DFT results

Formula & Space group & System & experimental value & Theory & Remark & Result \\
\hline
Ta2O5 & Pmmn & at 10 GPa & Ta2O5 (Amm2) at ambient pressure: band gap 4.0 eV (powder, diffuse reflectance) & BEEF-vdW & - & computed smallest direct gap 3.073 eV \\
MgZn$_{4}$S$_{3}$Se$_{2}$ & No. 160 & under uniaxial strain of +3.6% in the [1$\bar{1}$00] direction, other dimensions fixed & - & r²SCAN & - & computed smallest direct gap 1.939 eV \\
ZrSn$_{2}$S$_{3}$Se$_{3}$ & No. 156 & - & - & r²SCAN+D3(BJ)-ATM & - & computed smallest direct gap 1.198 eV \\
SiGe & No. 166 & +3% isotropic strain within the (11$\bar{2}$0) plane & - & r²SCAN & - & computed smallest direct gap 0.668 eV \\
tellurium disulfide & No. 164 & - & - & M08-HX & - & computed smallest direct gap 2.694 eV \\
InGaTlSb$_{3}$ (indium gallium thallium antimonide) & No. 9 & - & - & HISS & doubtful: the result may have an error that comes from the set-up or the analysis & computed smallest direct gap 0.278 eV \\
lutetium dititanate & No. 12 & uniaxial strain ε = -3% along [001] & - & PBEsol & - & computed smallest direct gap 3.824 eV \\
Ba$_{4}$P$_{2}$ClBr & No. 10 & - & - & HSE06 & - & computed smallest direct gap 1.881 eV \\
α-magnesium dihydride & No. 136 & - & - & HSEsol & - & computed smallest direct gap 5.642 eV \\
GaAl3N4 & Cm & - & Al0.75Ga0.25N (alloy, wurtzite, P63mc): band gap 5.25 eV (film, 300 K, deep-UV photoluminescence) & HSE06 & - & computed smallest direct gap 4.910 eV \\
1T-HfS2 & P-3m1 & +3% uniaxial strain along [1-100] & - & HSE06+D3(BJ) & - & computed smallest direct gap 2.604 eV \\
BaCa2SeO6 & R-3 & -2% biaxial strain in the (0001) plane & - & HSE06 & - & computed smallest direct gap 5.085 eV; energy relative to the unstrained cell 9.048 meV/atom; mean in-plane stress, positive in tension -5.285 GPa \\
InAl$_{2}$P$_{2}$Bi & No. 119 & keeping the InAl$_{2}$P$_{2}$Sb lattice & - & r²SCAN+rVV10 & - & computed smallest direct gap 0.853 eV \\
CaCu$_{2}$SiS$_{4}$ & No. 121 & uniaxial strain ε = +0.8% along [100] & - & RS-DDH & - & computed smallest direct gap 3.395 eV \\
antimonselite (antimony(III) selenide) & - & -3% isotropic strain within the (010) plane & unstrained Sb2Se3 (orthorhombic, Pnma): smallest direct gap 1.17 eV (298 K) & HSE06+D3 & - & computed smallest direct gap 1.312 eV; mean in-plane stress, positive in tension -1.386 GPa \\
sodium hexafluoroarsenate(V) & No. 148 & - & - & HSE06@PBE & - & computed smallest direct gap 7.607 eV \\
Ca2GaSbO6 & C2/m & - & - & r²SCAN & - & computed smallest direct gap 3.159 eV \\
RbInO$_{2}$ (rubidium indium oxide) & No. 166 & - & - & HSE06 & - & computed smallest direct gap 3.779 eV \\
barium monoxide & No. 216 & - & BaO (NaCl type, Fm-3m): smallest direct gap 3.98 eV (single crystal, 2 K, direct gap at X point) & HSE06 & - & computed smallest direct gap 4.862 eV \\
HfZr$_{2}$GeO$_{8}$ & No. 10 & keeping the HfTi$_{2}$GeO$_{8}$ lattice & - & r²SCAN & - & computed smallest direct gap 3.489 eV \\
YScIn$_{2}$N$_{4}$ (yttrium scandium indium nitride) & No. 166 & 15 GPa & - & r²SCAN & - & computed smallest direct gap 2.733 eV \\
LiNa$_{2}$SbSeS$_{3}$ & No. 8 & - & - & DD-PBE0 & - & computed smallest direct gap 3.261 eV \\
Ge$_{9}$Si & No. 160 & - & - & MS-B86bl & - & computed smallest direct gap 0.435 eV \\
MgHgSn$_{2}$P$_{4}$ (magnesium mercury tin phosphide) & No. 82 & uniaxial strain ε = -1.6% along [001] & - & HSE06 & - & computed smallest direct gap 1.294 eV; energy relative to the unstrained cell 1.077 meV/atom; uniaxial stress, positive in tension -0.841 GPa \\